Formula & Symmetry & System & experimental value & Theory & Remark & Result \\
\hline
LiPd2 & Fd-3m & - & - & SevenNet-0 (machine-learned potential) & - & formation energy from the elements -0.21 eV atom⁻¹ \\
ordered ZnSe0.125Te0.875 & Pmm2 & - & - & LAK & - & theoretical E_g^dir 1.787 eV \\
SnO & P6_3mc & same cell size and shape as PbO & - & r2SCAN+rVV10 & - & mean nearest-neighbour distance 2.113 Å; average nearest-neighbor distance at the 4-coordinate Sn site 2.312 Å \\
Hf3V2C3N2 & I4/mmm & - & - & PBEsol & - & wavenumber of the lowest-lying optical phonon at the Brillouin zone centre (negative if imaginary) 95.41 1/cm \\
Pb2BiNbO6 & C2/m & - & - & MACE-MPA-0 (machine-learned potential) & - & bulk modulus B_0 116 GPa \\
Sn4SSeTe2 & Cmmm & under an applied pressure of 1 GPa & - & r²SCAN & - & V/N 28.8 Å³ per atom \\
Rb2PdH6 & Fm-3m & - & - & LDA+SOC & - & bulk modulus B_0 18 GPa \\
Hf5C4O & Immm & - & - & SevenNet-0 (machine-learned potential) & - & G_H 128.7 GPa; E_Hill 326.2 GPa; ν_H 0.267; longitudinal sound velocity v_l (polycrystalline) 5.627 km s⁻¹; transverse wave speed c_T in a polycrystalline solid 3.171 km s⁻¹; Debye temperature from elastic constants 453.6 K \\
Sr6AsP2At3 & C2/m & uniaxial [100] strain of -1% & - & r²SCAN & doubtful & average electron effective mass 0.45 m0 \\
HfCr6P4 & P-6m2 & - & - & MACE-MPA-0 (machine-learned potential) & without LO-TO splitting & highest phonon wavenumber at q = 0 (without LO–TO splitting) 373 1/cm \\
Ba2RuFeO6 & Fm-3m & uniaxial [111] strain of +1.5% & - & PBEsol & - & magnetic moment 0.67 Bohr magnetons per atom \\
Cd5HgO6 & C2/m & - & - & OFR2 & - & electronic DOS in a window of about ±0.4 eV centered on the Fermi energy 0.293 states/eV per atom \\
MgZrO3 & R-3c & - & - & HSE12s & - & theoretical E_g^dir 6.125 eV \\
PtSi & P6_3/mmc & - & - & LDA & - & electronic DOS in a window of about ±0.2 eV centered on the Fermi energy 0.344 states/eV per atom; mean Fermi speed 8.935 10⁵ m/s \\
TiTe2 & Cmce & - & TiTe2 (P-3m1): band gap 0 eV (metallic, no gap) & rev-vdW-DF2 & - & theoretical bandgap energy 0.00 eV \\
C12H12F4CuN2 & P-1 & - & - & r2SCAN+D3(BJ)-ATM & doubtful & harmonic mean of the directional hole effective masses 5.827 m0 \\
SrCu4Sn2 & I4/mcm & biaxially strained by -1.2% in the (001) plane & - & PET-MAD-S 1.6 (machine-learned potential) & - & energy relative to the unstrained structure 2.694 meV/atom; mean biaxial stress (tension positive) -1.980 GPa \\
CaInF6 & Fm-3m & - & - & PBEsol & - & formation energy from the elements -2.58 eV atom⁻¹ \\
ScCr2Si2 & I4/mmm & same cell size and shape as SmCr2Si2 & - & r2SCAN+SOC & doubtful & magnetic moment 0.51 Bohr magnetons per atom \\
Ir2NiAg3 & C2/m & - & - & MACE-MPA-0 (machine-learned potential) & - & V/N 15.4 Å³ per atom \\
SrCr2O5 & P2_1/m & - & - & HSEsol & - & magnetic moment 0.00 Bohr magnetons per atom \\
Nb4Zn3 & P6/mmm & same cell size and shape as Nb4Al3 & - & PBEsol & - & G_H 90.94 GPa; E_Hill 224.3 GPa; C11 263.7 GPa; C12 64.92 GPa; C13 80.26 GPa; C33 286.4 GPa \\
WP4 & C2/c & - & - & rMS-RPBEl & - & V/N 16.2 Å³ per atom \\
In5GaP4Sb2 & Pmm2 & - & - & BEEF-vdW & - & formation energy from the elements -0.15 eV atom⁻¹ \\
half-Heusler ZrPdPb & F-43m & - & - & PBEsol & without LO-TO splitting & highest phonon wavenumber at q = 0 (without LO–TO splitting) 188 1/cm \\
CoPd2 & Immm & spins up-up-down-down & - & PBEsol & - & electronic DOS in a window of about ±0.4 eV centered on the Fermi energy 1.286 states/eV per atom; largest local magnetic moment (spin contribution) 1.990 Bohr magnetons \\
MgHgZn2Te2Se2 & P1 & - & - & DD-RSH-CAM & - & theoretical bandgap energy 2.01 eV \\
MoTa2Nb4 & C2/m & under an applied pressure of 6 GPa & - & r²SCAN & - & electronic DOS in a window of about ±0.2 eV centered on the Fermi energy 1.062 states/eV per atom \\
double perovskite La2FeCoO6 & R-3 & - & - & HSEsol & - & theoretical bandgap energy 2.87 eV \\
Ag2CdSiSe2Te2 & Fmm2 & +2% biaxial strain in the (001) plane & - & PBEsol & - & V/N 28.0 Å³ per atom \\
Y2N3 & P-3m1 & - & - & LDA & - & wavenumber of the lowest-lying optical phonon at the Brillouin zone centre (negative if imaginary) 99.99 1/cm \\
Sn6GeSi5 & P3m1 & +1.5% biaxial strain in (11-20), no Poisson relaxation & - & r²SCAN & - & mean nearest-neighbour distance 2.565 Å; smallest first-neighbour distance of silicon 2.398 Å; maximum first-shell Si–neighbour separation r_max 2.650 Å \\